Calculated properties

Crystal, Space group, Case, Method, Remark, Result, experiment
Br6 Cd3 Hf1 Se2, "P2₁/c, #14", on the lattice of Hg3HfSe2Br6, HSE, -, theoretical band gap 3.3 eV, -
ilmenite-type CdTiO₃, -, -, GGA-PBEsol, -, volume per atom 12 Å³ per atom, volume = 11.85 Å³/atom (diffraction)
C4 Co1 Hg1 N4 Se4, "I4̄, #82", "+1.6% biaxial strain in the (001) plane, other dimensions held", PET-OMat-S+D3(BJ) (machine-learned potential), doubtful: it relaxed to a cell whose proportions differ from the given one's by over 8%, strain energy 1.278 meV atom⁻¹; average of the two in-plane principal stresses (tension taken as positive) 0.559 GPa, -
S2 Sn1, "R3̄m, #166", at 2 GPa, rev-vdW-DF2, -, volume per atom 22 Å³ per atom, -
Al1 Ni2 Pt1 Sc4, "R3̄m, #166", -, PBEsol+DMFT, -, maximum long-time d-shell magnetic moment in the paramagnetic phase 0.103 μB; largest instantaneous d-shell magnetic moment 1.020 μB; quasi-particle mass in units of the bare band mass 1.151, -
C₄H₇BrINTe₂, "Cc, #9", at 9 GPa, PET-OMat-S (machine-learned potential), -, volume per atom 12 Å³ per atom, -
Re2 S1 Se3, "P3m1, #156", -, r2SCAN+D3(BJ), -, enthalpy of formation -0.2 eV per atom, -
Au1 Pt1 Se2, "P2/m, #10", -, mBEEF, -, density of states within about 0.2 eV of the Fermi energy 0.239 states/eV per atom, -
Ti2W2CoPt3Si8, C2/m, at 4 GPa, GGA-PBEsol, -, a-axis lattice constant 9.463 Å; b lattice parameter 6.682 Å; lattice parameter c 8.418 Å; mass per unit volume 10.00 g/cc; mean nearest-neighbour distance 2.413 Å; smallest first-neighbour distance of platinum 2.434 Å, -
Fe5 Ti4 Zr1, "P4/mmm, #123", -, HSE, -, volume per atom 13 Å³ per atom, -
Cu1 Ni3 Pt4, "P4/mmm, #123", +3% uniaxial strain along [001], DFT-LDA, -, density of states within about 0.2 eV of the Fermi energy 1.508 states/eV per atom; spin polarization near the Fermi level -32.22 %; maximum spin magnetic moment on a single atom 0.599 μB; magnetocrystalline anisotropy energy (positive for an easy axis) 0.220 meV atom⁻¹; Ku 2.776 MJ/m³; local orbital moment on the most magnetic species 0.001 μB, -
PtMn, P4/mmm, -, MACE-MPA-0 (machine-learned potential), doubtful: it relaxed to a cell whose proportions differ from the given one's by over 8%, volume per atom 15 Å³ per atom, volume = 14.66 Å³/atom (diffraction)
pyrite IrO₂, -, at 20 GPa, rSCAN, -, density of states within about 0.4 eV of the Fermi energy 0.592 states/eV per atom, -
L21 MnIr₂Si, -, -, SevenNet-0 (machine-learned potential), without LO-TO splitting, ω_max(Γ) 255 cm⁻¹, -
Mn2CoSn, F-43m, -, HSE, -, total magnetic moment per atom 2.3 μB/atom, "saturation moment per atom = 0.745 μB (polycrystal, 5 K, SQUID)"
Hf1 O2 Se2 Zr1, "Pmm2, #25", -, rSCAN, -, enthalpy of formation -2.5 eV per atom, -
As2 Te1 Zn1, "R3m, #160", "+1% biaxial strain in the (0001) plane, other dimensions held", DFT-LDA, -, mh* (harmonic average over directions) 0.236 m_0; strain energy 2.031 meV atom⁻¹; average of the two in-plane principal stresses (tension taken as positive) 1.294 GPa, -
CBrN, P4/nmm, -, HSE06+D3, doubtful, mh* (harmonic average over directions) 2.769 m_0, -
Al3 Co3 Cu1, "R3m, #160", +1.5% uniaxial strain along [0001], EAM (force field), doubtful: it relaxed to a cell whose proportions differ from the given one's by over 8%, strain energy 1.253 meV atom⁻¹; uniaxial stress σ (positive in tension) 1.940 GPa, -
Bi2 O6 Sn1, "P3̄1m, #162", at 7.5 GPa, r²SCAN, -, density of states within about 0.2 eV of the Fermi energy 0.313 states/eV per atom, -
Nb3CrAl2B2, P3m1, -, r²SCAN, -, density of states within about 0.2 eV of the Fermi energy 0.465 states/eV per atom; GH 107.1 GPa; Hill Young's modulus EH 263.8 GPa; second-order elastic constant C11 292.2 GPa; second-order elastic constant C12 86.22 GPa; second-order elastic constant C13 117.1 GPa, -
Nb7 V1, "P4/mmm, #123", -, GGA-PBEsol, -, bulk modulus K 182 GPa, -
Cd3 Mg2 S5, "I4̄m2, #119", -, GGA-PBEsol, -, GH 17.70 GPa; Hill Young's modulus EH 48.31 GPa; second-order elastic constant C11 90.29 GPa; second-order elastic constant C12 37.37 GPa; second-order elastic constant C13 52.93 GPa, -
Pd4AuCuSn4, Pm, -, GGA-PBEsol, -, elastic-constant Debye temperature TD 183.7 K, -
O6 Pb2 Sn1 Zr1, "Pmm2, #25", -, SevenNet-l3i5+D3(BJ) (machine-learned potential), -, enthalpy of formation -2.0 eV per atom, -
C5 Cr1 Mo2 Si2, "P3m1, #156", -, r²SCAN, -, 589 nm reflectivity 45.91 %; n(589 nm) 2.757; extinction coefficient κ (λ = 589 nm) 2.505; n(193 nm) 1.783; extinction coefficient κ (λ = 193 nm) 1.813, -
Br1 Cl2 I1 Pd1 Rb2, "Amm2, #38", -, GGA-PBEsol, -, volume per atom 35 Å³ per atom, -
C₁₀H₁₀Au₂Cl₂N₂O₂, "P1̄, #2", -, HSE06+D3, -, a-axis lattice constant 8.777 Å; b lattice parameter 9.389 Å; lattice parameter c 9.631 Å; mass per unit volume 2.981 g/cc; mean nearest-neighbour distance 1.266 Å, "a = 8.765, b = 9.348, c = 9.515 Å (single crystal, 150 K, single-crystal X-ray diffraction, on the paper's own axes)"
Cr1 Pt3, "I4/mmm, #139", spins parallel, AM05, -, volume per atom 14 Å³ per atom, Cr1 Pt3 (Pm-3m): volume = 14.52 Å³/atom (diffraction)
PdCu4In, F-43m, -, PBEsol+DMFT, -, maximum long-time d-shell magnetic moment in the paramagnetic phase 0.013 μB; largest instantaneous d-shell magnetic moment 0.615 μB; quasi-particle mass in units of the bare band mass 1.004, -
K1 Sb1 Se1 Te1, "R3m, #160", -, GGA-PBEsol, -, enthalpy of formation -0.6 eV per atom, -
B4 C4 La1, "P6̄m2, #187", +1.2% biaxial strain in the (0001) plane, AM05, -, density of states within about 0.2 eV of the Fermi energy 0.424 states/eV per atom, -